Task: estimate the DFT (r2SCAN) result for CaLi<sub>2</sub>O<sub>2</sub> [P-3m1, trigonal].
Answer: volume 10 Å³/atom

Task: estimate the DFT (r2SCAN) result for CuBaTe<sub>2</sub> [P2<sub>1</sub>/c, monoclinic].
Answer: formation energy -1.0 eV/atom

Task: estimate the r2SCAN, of the electrons alone, at long wavelengths result for Zn<sub>4</sub>KSb<sub>3</sub>O<sub>12</sub> [R3, rhombohedral].
Answer: refractive index 1.934 and birefringence 0.016

Task: estimate the DFT (r2SCAN) result for the (2 0 -1) Nb<sub>4</sub>PdCo<sub>2</sub>S<sub>12</sub> surface [C2/m, monoclinic] (non-spin-polarized).
Answer: work function 6.0 eV

Q: What does DFT (r2SCAN) give for a dilute solid solution of zirconium in Ta<sub>4</sub>CN [C2/m, monoclinic]?
A: The heat of solution of Zr is -0.88 eV, the heat of solution of Zr at saturation is 0.31 eV and the change of volume by one atom of Zr is 3.4 Å³.

Q: What does r2SCAN+rVV10 give for Lu4GeSe3 [I4/mmm]?
A: The density is 9.42 g/cm³, the energy above competing phases is -10 meV/atom, the cohesive energy is 5.54 eV/atom and the states at Fermi level is 0.30 per eV per atom.

Task: estimate the r2SCAN+rVV10 result for Co<sub>4</sub>RbSb<sub>12</sub> [Im-3, cubic].
Answer: density 7.76 g/cm³, energy above competing phases 13 meV/atom, cohesive energy 3.35 eV/atom and states at Fermi level 0.21 per eV per atom

Q: What does DFT (r2SCAN) give for Ti5Si4 [P41212] (face: (1 1 0), rich: Si)?
A: The surface energy of the lowest termination of (110) at the Si-rich limit is 1.95 J/m².

Task: estimate the DFT (r2SCAN) result for W<sub>2</sub>LaRbO<sub>8</sub> [C2/m, monoclinic].
Answer: electronic permittivity by r2SCAN 3.87

Q: What does DFT (r2SCAN) give for a neutral calcium vacancy (V<sub>Ca</sub>) in Pd<sub>4</sub>Ca<sub>2</sub>As<sub>3</sub> [I-4m2, tetragonal]?
A: The change of the net moment by a vacancy is 0.00 μB.

Task: estimate the DFT (r2SCAN) result for Au<sub>2</sub>PdLiO<sub>4</sub> [C2/m, monoclinic].
Answer: shear modulus 41 GPa and Young's modulus 112 GPa

Q: What does a hybrid's calculation of manganese's light (HSE06 ΔSCF on r2SCAN+U's structure, scaled to measurement) give for CaF2 [Fm-3m]?
A: The energy of Mn²⁺'s emission is 2.453 eV.